Calculated properties

In the lab, N2 Si1 Sr1 (P21/c) shows a volume of 13.81 Å³/atom (diffraction). HSE06 gives N2 Si1 Sr1 (space group I-42d) an average volume per atom of 13.1 A^3/atom. PET-OMAD-S (machine-learned potential) gives Mo8CuAg intermetallic (space group P-1) an average volume per atom of 15.2 A^3/atom. PBEsol predicts that Pd3Cu5 intermetallic (space group Cmmm) (uniaxial strain ε = +1.6% along [001]) has an average volume per atom of 12.7 A^3/atom. SCAN+rVV10 gives beryllium cadmium oxide (BeCdO2) (space group I-42d) (uniaxial strain ε = -2% along [100]) an average volume per atom of 10.3 A^3/atom.